ZrAuAl [F4̄3m] by SCAN (remark: doubtful: it includes the strain energy of another functional's geometry) => heat of formation -0.89 eV atom⁻¹
ordered AgAlSe₁.₅Te₀.₅ [C2], -1% (001) biaxial strain by GGA-PBEsol (remark: without LO-TO splitting) => highest optical phonon frequency at Γ 353 cm^-1
trigonal lithium hexafluorozirconate by vdW-DF3-opt2 => mean atomic volume 11.1 Å^3/atom; vs expt.: volume = 11.09 Å³/atom (diffraction)
ordered Sc₀.₅In₀.₅N [R3̄m], under an applied pressure of 8 GPa by PET-MAD-S 1.6 (machine-learned potential) => mean atomic volume 11.5 Å^3/atom
Pt5Se6Te4 [P3m1], at 2 GPa by BEEF-vdW => mean density of states in a window of roughly ±0.4 eV centred on EF 0.354 states/eV per atom
SrPb₅Te₆ [C2/m], +4.5% (010) biaxial strain by r²SCAN => distance from Sr to its farthest first-shell neighbor 3.475 angstrom, lattice strain Δd/d0 of the (010) planes -3.011 %
BeHg3Te2S2 [Cmm2] by SOGGA => highest zone-center phonon frequency of the computed cell 544.7 cm^-1
ferroelectric lithium niobate [R3c], +1% (0001) biaxial strain by GGA-PBEsol (remark: without LO-TO splitting) => highest optical phonon frequency at Γ 874 cm^-1; vs expt.: unstrained LiNbO3 (R-3): highest zone-centre phonon = 738 cm⁻¹ (powder, Raman scattering)
ScAl₄AgSe₈ [R3m] by HSE06 => mean atomic volume 22.6 Å^3/atom
CsKSbF₆ [P3m1] by GGA-PBEsol => stiffness matrix element C33 22.07 GPa, stiffness matrix element C44 8.98 GPa, polycrystalline Poisson's ratio ν (Hill average) 0.344, aggregate compressional wave velocity VP 2.696 km s⁻¹, vt (polycrystal) 1.313 km s⁻¹, Debye temperature derived from elastic moduli 167.7 K
K₂PdF₃Br [Amm2] by OFR2 (remark: doubtful) => mh* (harmonic average over directions) 1.675 m_e
SrFeN [P4/nmm] by WC => magnetization M 1.01 μ_B/atom